Within DFT (PBEsol), tetragonal Pt2RhCo4Ni [#123] is found to have an elastic constant C44 of 154.1 GPa, a Poisson's ratio (Hill average) of 0.285, a longitudinal speed of sound in a polycrystal of 5.486 km/s, a transverse speed of sound in a polycrystal of 3.007 km/s and an elastic Debye temperature of 433.8 K.
tetragonal BaPd2Si2 [#129] was studied in MACE-MPA-0 (machine-learned potential), where its elastic constant C44 equals 37.40 GPa, its Poisson's ratio (Hill average) equals 0.229, its longitudinal speed of sound in a polycrystal equals 3.314 km/s, its transverse speed of sound in a polycrystal equals 1.965 km/s and its elastic Debye temperature equals 233.6 K.
V4Ta5 [I4/mmm] was studied in PET-OMat-S (machine-learned potential), where its elastic constant C44 equals 25.53 GPa, its Poisson's ratio (Hill average) equals 0.420, its longitudinal speed of sound in a polycrystal equals 4.143 km/s, its transverse speed of sound in a polycrystal equals 1.539 km/s and its elastic Debye temperature equals 205.4 K.
face-centered cubic Pd was studied in vdW-DF-cx, where its elastic constant C44 equals 74.94 GPa, its Poisson's ratio (Hill average) equals 0.382, its longitudinal speed of sound in a polycrystal equals 4.729 km/s, its transverse speed of sound in a polycrystal equals 2.070 km/s and its elastic Debye temperature equals 284.5 K. In the lab, Pd (Fm-3m) shows a C44 of 71.7 GPa (single crystal), a Poisson's ratio of 0.39 (polycrystal, 295 K), a longitudinal speed of sound of 4372 m/s (polycrystal, 293 K), a transverse speed of sound of 1932 m/s, or 1.932 km/s (polycrystal, 293 K) and a Debye temperature of 275 K.
tetragonal Sc3Ni2Ag [#123] was studied in MACE-MPA-0 (machine-learned potential), where its elastic constant C44 equals 40.42 GPa, its Poisson's ratio (Hill average) equals 0.312, its longitudinal speed of sound in a polycrystal equals 5.090 km/s, its transverse speed of sound in a polycrystal equals 2.662 km/s and its elastic Debye temperature equals 342.3 K.
tetragonal ordered In0.5Al0.5P0.5Sb0.5 [#115] was studied in PET-MAD-S 1.6 (machine-learned potential), where its elastic constant C44 equals 37.95 GPa, its Poisson's ratio (Hill average) equals 0.285, its Vickers hardness (empirical estimate) equals 4.384 GPa, its longitudinal speed of sound in a polycrystal equals 4.639 km/s, its transverse speed of sound in a polycrystal equals 2.544 km/s and its elastic Debye temperature equals 280.6 K.
In2ScAl2N5 [I-4m2] was studied in PET-OMAD-S (machine-learned potential), where its elastic constant C44 equals 83.19 GPa, its Poisson's ratio (Hill average) equals 0.319, its longitudinal speed of sound in a polycrystal equals 6.943 km/s, its transverse speed of sound in a polycrystal equals 3.577 km/s and its elastic Debye temperature equals 506.1 K.
Within PET-OMAD-S (machine-learned potential), CaMgGa4 [P6/mmm] is found to have an elastic constant C44 of 30.39 GPa, a Poisson's ratio (Hill average) of 0.272, a longitudinal speed of sound in a polycrystal of 4.081 km/s, a transverse speed of sound in a polycrystal of 2.284 km/s and an elastic Debye temperature of 282.0 K.
Within PET-OMat-S (machine-learned potential), rhombohedral Li3NbS3Se [#160] is found to have an elastic constant C44 of 10.67 GPa, a Poisson's ratio (Hill average) of 0.253, a longitudinal speed of sound in a polycrystal of 3.054 km/s, a transverse speed of sound in a polycrystal of 1.757 km/s and an elastic Debye temperature of 189.0 K.
Within MACE-MPA-0 (machine-learned potential), trigonal LiGeBiS3 [#156] is found to have an elastic constant C44 of 15.45 GPa and a Poisson's ratio (Hill average) of 0.326.
tetragonal MoPd5Te [#123] was studied in MACE-MPA-0 (machine-learned potential), where its elastic constant C44 equals 50.89 GPa, its highest zone-centre vibration of the computed cell equals 180.8 cm⁻¹, its Poisson's ratio (Hill average) equals 0.324, its longitudinal speed of sound in a polycrystal equals 4.098 km/s, its transverse speed of sound in a polycrystal equals 2.091 km/s and its elastic Debye temperature equals 270.2 K.
Within PET-OMat-S (machine-learned potential), tetragonal La2YAg [#139] is found to have an elastic constant C44 of 27.30 GPa, a Poisson's ratio (Hill average) of 0.255, a longitudinal speed of sound in a polycrystal of 3.099 km/s, a transverse speed of sound in a polycrystal of 1.778 km/s and an elastic Debye temperature of 187.2 K.